Calculated properties

Compound, Symmetry, System, expt., Method, Remark, Result
Cu2ScInS4, #17, -, -, HSE06 hybrid DFT, -, ρ_calc 4.030 g cm⁻³; mean nearest-neighbor separation 2.372 Å; lattice parameter a 5.521 Å; cell length b 11.24 Å; unit-cell edge length c 5.514 Å; mean distance between the copper site and the 4 closest atoms 2.348 Å
Sc2TiN3, #63, -, -, r2SCAN meta-GGA, doubtful, energy per atom referenced to the I4/mmm atomic arrangement -0.116 meV per atom
Nb2Ga3Si, #70, -, -, r2SCAN meta-GGA, -, mean atomic volume 16 A^3/atom
NiGeO3, #155, -, -, DD-r2SCANH, -, magnetic moment per atom 0.4 Bohr magnetons per atom
CeRu2CP, Cmcm, -, a = 3.89 Å (on the paper's own axes), r2SCAN meta-GGA, -, lattice parameter a 3.861 Å; cell length b 11.03 Å; unit-cell edge length c 7.037 Å; ρ_calc 8.537 g cm⁻³; mean nearest-neighbor separation 2.145 Å; minimum first-shell distance around Ce 2.668 Å
Y3MnFeSb3O14, #166, -, -, r2SCAN meta-GGA, -, ΔHf -2.5 eV/atom
Pb3HgTe4, #123, external pressure of 2 GPa, -, SCAN, -, power reflection coefficient at 589 nm 64.11 %; real refractive index (193 nm) 1.296; k at 193 nm 1.268
Fr2ZnCdAs2, #187, "biaxial ε∥ = +1.5%, (0001) plane", -, PET-MAD-S 1.6 (machine-learned potential), -, mean atomic volume 35 A^3/atom
Co2SSe, I-42d, -, -, DFT (PBEsol), -, mean atomic volume 16 A^3/atom
LiH3N3C3Se3Cl, #160, -, -, HSE06+D3, -, calculated VBM–CBM gap 2.0 eV
Pb3Si13, #160, external pressure of 4 GPa, -, v2-sregTM, -, DOS near EF (about ±0.4 eV) 0.151 states/eV per atom
K2NiF4-type dipotassium manganese tetrafluoride, -, -, -, r2SCAN0, -, calculated VBM–CBM gap 5.1 eV
C2Cl6Zn, #14, external pressure of 2 GPa, -, rVV10, -, mean atomic volume 21 A^3/atom
RhCo6Al, #187, -, -, optB86b-vdW, -, magnetic moment per atom 1.1 Bohr magnetons per atom
Y4Pt3Ga, #25, "biaxial ε∥ = +2%, (001) plane", -, HSE06 hybrid DFT, -, DOS near EF (about ±0.2 eV) 0.531 states/eV per atom; strain energy per atom 7.076 meV per atom; average in-plane stress (tensile positive) 2.258 GPa
Cs2UI6, P-3m1, -, -, r2SCAN+SOC, -, magnetic moment per atom 0.2 Bohr magnetons per atom
C2H8ClNOPb, #2, -, -, r2SCAN+D3(BJ), -, ΔHf -0.1 eV/atom
HgBe2Zn2STe4, #1, -, -, SevenNet-0 (machine-learned potential), -, ΔHf -0.4 eV/atom
VTiMoS6, #156, -, -, r2SCAN+D3(BJ), -, mean atomic volume 18 A^3/atom
beta1-trinickel silicide, -, -, -, rev-vdW-DF2, -, mean atomic volume 11 A^3/atom
Zr2Ti2C3, #12, -, -, SCAN+rVV10, -, DOS near EF (about ±0.2 eV) 0.386 states/eV per atom
TiAgB, P-3m1, -, -, RPA@r2SCAN, -, ΔHf -0.5 eV/atom
Mo4Pd5Pt3, C2, -, -, DFT (PBEsol), -, mean atomic volume 15 A^3/atom
Ni2CuAuSe8, #12, -, -, r2SCAN+rVV10, -, ρ_calc 6.985 g cm⁻³; mean nearest-neighbor separation 2.405 Å; lattice parameter a 9.626 Å; cell length b 7.264 Å; unit-cell edge length c 8.247 Å; conventional-cell β 123.6 deg
ordered PdSe0.5S1.5, #4, "-2.4% (001) biaxial strain, out-of-plane dimension fixed", -, HSE06 hybrid DFT, -, calculated lowest direct bandgap 1.641 eV
NiCu6, C2/m, +0.75% uniaxial strain along [010], -, GFN1-xTB (tight binding), -, mean atomic volume 14 A^3/atom
CaCu2In, #166, -, -, OFR2, -, calculated VBM–CBM gap 0.0 eV
Na4HF3, Pm-3m, -, -, evGW0@PBEsol, -, calculated VBM–CBM gap 9.4 eV
Zr3GaN, #63, -1% [001] uniaxial strain, -, r2SCAN meta-GGA, -, maximum distance from Ga to its first-shell neighbors 2.950 Å; avg. transverse strain εT 0.268 %
Ru7Co, #225, "biaxial ε∥ = +1.6%, (001) plane", -, HSE12, -, calculated VBM–CBM gap 0.0 eV
YTaBi2O8, Immm, -, -, DFT (PBEsol), -, bulk modulus B 151 GPa
SrInAlS4, #125, -, -, DFT (PBEsol), -, lowest zone-center optical phonon frequency (negative if imaginary) 58.23 cm⁻¹